Computed values

Q: What does r2SCAN+rVV10 give for monoclinic Zn3Mo2O9 (zinc molybdenum oxide) [P2_1/m] (remark: doubtful: it includes the strain energy of another functional's geometry)?
A: The energy of formation is -1.93 eV/atom.

Task: estimate the HSEsol result for the (100) surface of GaAl2As3 [Cmc21] (12.0 Å film).
Answer: calculated band gap 1.95 eV

Task: estimate the HSE06 result for TlInF3 [C2/m].
Answer: calculated band gap 3.07 eV

Task: estimate the HSE06 result for CrN [I4/m] (remark: doubtful: it includes the strain energy of another functional's geometry).
Answer: energy of formation 0.16 eV/atom
As measured, CrN (Fm-3m) has a formation enthalpy of -121 kJ/mol (298 K).

Q: What does r²SCAN give for a neutral missing Ru atom (v_Ru) (site 1 of 2) in tetragonal intermetallic Ti4Ru2NiAl9 [P4mm] (32-atom cell)?
A: The mean outward shift of the defect site's first shell of neighbours is 0.020 Å and the largest shift of a host atom is 0.069 Å.

Q: What does LDA give for rhombohedral SrPbH6 (strontium lead hydride) [R-3]?
A: The calculated band gap is 0.00 eV.

Task: estimate the WC result for the (110) facet of alpha-NaVO3 [C2/c] (13.8 Å film).
Answer: calculated band gap 2.93 eV
Experiment gives bulk NaVO3 (C2/c) a band gap of 3.1 eV (powder, 295 K, diffuse reflectance).

Q: What does r2SCAN+SOC give for In replacing Si (In_Si) (site 7 of 10) in rhombohedral SnGe3Si10 [R3m] (1 in 30)?
A: The density of states within about 0.4 eV of the Fermi level is 0.102 states/eV per atom.

Q: What does vdW-DF3-opt1 give for Zn replacing In (Zn_In) in tetragonal AgInS2 (1 in 8) (remark: doubtful: it includes the strain energy of another functional's geometry)?
A: The substitution energy is 0.49 eV.

Task: estimate the mBEEF result for hexagonal CaNi3CuB (calcium nickel copper boride) [P6/mmm].
Answer: density of states within about 0.4 eV of the Fermi level 0.360 states/eV per atom

Q: What does HISS give for the (11-20) facet of hexagonal TaWCN [P-6m2] (7.3 Å film)?
A: The work function is 4.85 eV.

Task: estimate the r²SCAN result for a neutral Mn interstitial in YMnSi [Pnma] (24-atom cell, from the pure elements).
Answer: defect formation energy 2.68 eV